Calculated properties

1. GeSbTe<sub>3</sub> (R3m, #160): DFT-LDA computed band gap 0.00 eV
2. ordered Cd<sub>2</sub>Sn<sub>0.5</sub>Si<sub>0.5</sub>O<sub>4</sub> (I-4, #82): MACE-MPA-0 (machine-learned potential) formation energy -1.64 eV/atom
3. ordered Mg<sub>2</sub>Ta<sub>0.5</sub>Nb<sub>0.5</sub>N<sub>3</sub> (Cm, #8): DFT (r2SCAN) mean distance from Ta to its 4 nearest neighbours 1.947 Å, mean distance from Nb to its 4 nearest neighbours 1.951 Å
4. Ti<sub>2</sub>SiO (R3m, #160): DFT (PBEsol) computed band gap 0.00 eV
5. Ni4Al3Ge (Im-3m): PET-OMat-S (machine-learned potential) volume 12.1 Å³/atom
6. SnZr<sub>2</sub>Mg (P4/mmm, #123): PET-MAD-S 1.6 (machine-learned potential) volume 21.7 Å³/atom
7. Mn<sub>2</sub>Sr<sub>2</sub>OS<sub>2</sub>F<sub>2</sub> (I4/mmm, #139): PBEsol+DMFT largest lasting moment of a d shell in the paramagnet 4.783 μB, largest instantaneous moment of a d shell 4.806 μB
8. Ga<sub>4</sub>In<sub>2</sub>PAs<sub>5</sub> (P3m1, #156): vdW-DF3-opt2 computed band gap 0.00 eV
9. calcium peroxide (Immm, #71): DFT (r2SCAN) lattice constant a 3.996 Å, lattice constant b 4.177 Å, lattice constant c 4.564 Å, density 3.142 g/cm³, mean distance to the nearest neighbour 1.794 Å; vs observed: CaO2 (I4/mmm): density = 3.23 g/cm³
10. ordered Ta<sub>0.25</sub>Nb<sub>0.75</sub>Mo (Pmmm, #47): DFT (r2SCAN) lattice constant a 3.218 Å, lattice constant b 4.551 Å, lattice constant c 9.101 Å, density 10.51 g/cm³, mean distance to the nearest neighbour 2.783 Å, shortest distance from Mo to its first shell of neighbours 2.780 Å
11. Pt<sub>3</sub>HfS<sub>8</sub> (P-3m1, #164): HSE06+D3(BJ) (remark: without LO-TO splitting) highest zone-center phonon frequency 371 cm-1
12. ordered Zn<sub>0.75</sub>Cd<sub>0.25</sub>O<sub>2</sub> (R-3, #148): DSH (remark: doubtful: the step to a band edge, which was taken from another method's bands, may not hold here) computed band gap 5.46 eV
13. vacancy-ordered double perovskite cesium zirconium bromide, lattice fixed to that of Rb<sub>2</sub>ZrBr<sub>6</sub>: HSE06+BSE binding energy of the lowest direct exciton 1.417 eV, energy of the lowest bright exciton 2.769 eV
14. TiSi<sub>4</sub>C<sub>5</sub> (I-4, #82), (001)-plane biaxial strain: +3.6%: BLYP computed smallest direct gap 2.231 eV
15. In<sub>2</sub>AuIrMg<sub>4</sub> (P-6m2, #187): MACE-MPA-0 (machine-learned potential) shear modulus (Hill average) 23.44 GPa, Young's modulus (Hill average) 63.34 GPa, elastic constant C11 110.2 GPa, elastic constant C12 85.96 GPa, elastic constant C13 27.23 GPa, elastic constant C33 139.9 GPa
16. HgAgSr<sub>2</sub> (Amm2, #38): PET-OMAD-S (machine-learned potential) shear modulus (Hill average) 13.02 GPa, Young's modulus (Hill average) 33.87 GPa, Poisson's ratio (Hill average) 0.300, longitudinal speed of sound in a polycrystal 2.670 km/s, transverse speed of sound in a polycrystal 1.427 km/s, elastic Debye temperature 150.4 K
17. ordered Sc<sub>0.5</sub>Al<sub>0.5</sub>N (R-3m, #166), at p = 5 GPa: DFT (PBEsol) lowest optical phonon at the zone centre (negative if imaginary) 228.8 cm⁻¹, mean lattice thermal conductivity at 300 K 33.62 W/(m K), lattice thermal conductivity across the c axis at 300 K 33.94 W/(m K), lattice thermal conductivity along the c axis at 300 K 32.99 W/(m K), mean lattice thermal conductivity at 300 K with a single isotope of each element 33.63 W/(m K)
18. lithium metatitanate (Cmmm, #65): DFT (PBEsol) hole mass (harmonic mean over directions) 1.370 m_e
19. Ru<sub>2</sub>CaS<sub>6</sub> (P-31m, #162): DFT (r2SCAN) formation energy -0.71 eV/atom
20. CsKH2I4 (I422), at 1 GPa: DFT (r2SCAN) computed band gap 4.11 eV
21. ordered NaAlSe<sub>1.5</sub>S<sub>0.5</sub> (P1, #1): hybrid DFT (HSE06) mean distance from S to its 2 nearest neighbours 2.260 Å
22. In<sub>2</sub>Cu<sub>2</sub>MgS<sub>5</sub> (Cm, #8), (010)-plane biaxial strain: +3%: PET-OMAD-S+D3(BJ) (machine-learned potential) (remark: without LO-TO splitting) highest zone-center phonon frequency 373 cm-1
23. HfTe (I4<sub>1</sub>md, #109): hybrid DFT (HSE06) volume 23.0 Å³/atom
24. SnBrI<sub>3</sub> (P2<sub>1</sub>, #4): r²SCAN+D3(BJ) (remark: doubtful) hole mass (harmonic mean over directions) 1.525 m_e
25. Hg5S3Te2 (Imm2): Stillinger-Weber (force field) (remark: without LO-TO splitting) highest zone-center phonon frequency 341 cm-1
26. lead(II) telluride (P2<sub>1</sub>/m, #11), at p = 1.5 GPa: DFT (r2SCAN) lowest optical phonon at the zone centre (negative if imaginary) 25.52 cm⁻¹
27. ordered MgS<sub>0.5</sub>Te<sub>0.5</sub> (I-42d, #122): DFT (PBEsol) computed band gap 2.39 eV
28. Mg2Si (Fm-3m), +2% biaxial strain in the (111) plane: SevenNet-0 (machine-learned potential) volume 22.0 Å³/atom; vs observed: unstrained Mg2Si (Fm-3m): volume = 21.34 Å³/atom (diffraction)
29. ordered Sn<sub>0.4</sub>Si<sub>0.2</sub>Ge<sub>0.4</sub> (R3m, #160): hybrid DFT (HSE06) formation energy 0.09 eV/atom
30. PbZrBa<sub>2</sub>O<sub>6</sub> (Fm-3m, #225): PBEsol0 computed band gap 4.55 eV
31. Ti<sub>4</sub>N (Pm-3m, #221): DFT (PBEsol) Drude plasma energy (mean over directions) 3.806 eV, resistivity times mean free path, ρλ (mean over directions) 10.14 10⁻¹⁶ Ω m², Poisson's ratio (Hill average) 0.276, longitudinal speed of sound in a polycrystal 7.704 km/s, transverse speed of sound in a polycrystal 4.286 km/s, elastic Debye temperature 589.8 K
32. hexagonal close-packed ruthenium metal, +3% [11-20] uniaxial strain: DFT (PBEsol) (remark: without LO-TO splitting) highest zone-center phonon frequency 266 cm-1